Compound, Symmetry, System, experimental value, Method, Remark, V/N [Å^3/atom]
rhombohedral F6ZnZr, R-3, [0001] axis strained uniaxially by -0.8%, -, PET-OMAD-S (machine-learned potential), -, 16
cubic OTaTi3, Pm-3m, -, -, LDA+U, -, 14
monoclinic Hg5MgSSe5, Cm, -, -, N12, -, 27
trigonal S3Se5Sn3W, P3m1, -, -, r2SCAN+rVV10, -, 24
tetragonal Ir4Sc3Ti, P4/mmm, -, -, MACE-MPA-0 (machine-learned potential), doubtful: it relaxed to a cell whose proportions differ from the given one's by over 8%, 16
rhombohedral Cd2S2Te3Zn3, R3m, at 1.5 gigapascals, -, HSE06 hybrid DFT, -, 27
InAl2NP2, I-4m2, -, -, PET-OMAD-S (machine-learned potential), -, 18
trigonal Cd2S2SnTe, P3m1, -, -, r2SCAN meta-GGA, -, 24
trigonal AlIn2N3, P-3m1, at 6 gigapascals, -, PET-OMat-S (machine-learned potential), -, 11
InB4P2Sb3, R3m, at 4 GPa, -, HSE06 hybrid DFT, -, 17
CdI2-type HfS2, -, +0.5% (0001) biaxial strain, -, HSE06+D3(BJ), -, 21
SbInSe2, R-3m, -, -, PET-OMAD-S (machine-learned potential), -, 26
CsKAuP, P21/m, -, -, r2SCAN+D3(BJ)-ATM, -, 31
Ni3Sn-type La3Al, P63/mmc, -, -, HSE06 hybrid DFT, -, 31
cubic GaNY3, Pm-3m, [001] axis strained uniaxially by +0.8%, -, DFT-LDA, -, 20
cubic FeGa, Pm-3m, -, FeGa (R-3m): volume 13.33 Å³/atom (diffraction), rSCAN, -, 13
SrMgPdGe2, F222, -, -, HSE06 hybrid DFT, -, 21
cubic AgNi4Sn, F-43m, -, -, r2SCAN meta-GGA, -, 13
rhombohedral CdF6Si, R-3, -1% (10-10) biaxial strain, -, r2SCAN meta-GGA, -, 12
tetragonal Al2Ni, I4/mcm, -, -, MS1, -, 14
hexagonal MoRu3, P63/mmc, -, -, DFT (PBEsol), -, 14
orthorhombic C3NTi3V, Amm2, -, -, SevenNet-l3i5 (machine-learned potential), -, 10
NaCeOsH6, F-43m, at 8 GPa, -, DFT-LDA, -, 9
tetragonal BaGaN, P4/nmm, -, -, DFT-LDA, -, 21